DFT results

| Compound | Symmetry | Case | Theory | Remark | Result | measured |
|---|---|---|---|---|---|---|
| Al₃Ga₃InP₄Sb₃ | Cm | ε_biax = +1.5% in the (001) plane | DFT-HSE06 | - | lattice parameter a 13.89 Å; b-axis lattice constant 4.161 Å; lattice parameter c 12.13 Å; ρ 4.251 g/cm^3; average nearest-neighbor distance 2.458 Å; shortest Ga–neighbor distance in the first coordination shell 2.394 Å | - |
| platinum nickel silicide (PtNiSi₂) | Pmc2₁ | at the lattice parameters of CoNiSi₂ | r2SCAN-L | - | density of states N(E) averaged over approximately EF ± 0.2 eV 0.238 states/eV per atom | - |
| tantalum niobium nitride (TaNbN₂) | Pmma | - | DFT-PBEsol | - | density of states N(E) averaged over approximately EF ± 0.2 eV 0.188 states/eV per atom; shear modulus (VRH average) 220.3 GPa; Young's modulus (Voigt–Reuss–Hill average) 547.1 GPa; ν (Hill average) 0.242; polycrystalline longitudinal elastic wave velocity vl 7.339 km s⁻¹; transverse wave speed cT in a polycrystalline solid 4.283 km s⁻¹ | - |
| GeK₂MgO₄ | I4̄ | - | SevenNet-l3i5 (machine-learned potential) | - | wavenumber of the lowest-lying optical phonon at the Brillouin zone centre (negative if imaginary) 80.21 cm-1 | - |
| tantalum nickel silicide (Ta₂NiSi₂) | Immm | - | optPBE-vdW | - | density of states N(E) averaged over approximately EF ± 0.2 eV 0.255 states/eV per atom | - |
| vanadium germanide (V₅Ge) | Cmmm | - | DFT-PBEsol | - | density of states N(E) averaged over approximately EF ± 0.4 eV 0.985 states/eV per atom | - |
| bismuth selenide bromide | P2₁/m | - | HSE06+D3 | without LO-TO splitting | highest-frequency Γ mode without LO–TO splitting 186 cm-1 | BiSeBr (Pnma): highest zone-centre phonon = 180 cm⁻¹ (film, Raman) |
| GeSiSn₂ | Pmm2 | -0.75% axial strain in the [010] direction | DFT-r2SCAN | - | distance from Sn to its farthest first-shell neighbor 2.773 Å; mean transverse normal strain 0.167 % | - |
| O₄PtSi | I4₁md | - | DFT-HSE06 | without LO-TO splitting | highest-frequency Γ mode without LO–TO splitting 932 cm-1 | - |
| scandium aluminum nitride (ScAl₅N₆) | P3m1 | - | DFT-HSE06 | - | CBM effective mass 1.02 m0 | - |
| Al₂As₅B₂In | R3m | - | PET-OMat-S (machine-learned potential) | - | V/N 21 Å^3/atom | - |
| cesium sodium palladium hydride (CsNaPdH₂) | I4mm | - | r2SCAN+D3(BJ)-ATM | doubtful | relative permittivity εr (electronic contribution, averaged over directions) 6.787; directionally averaged long-wavelength refractive index 2.605 | - |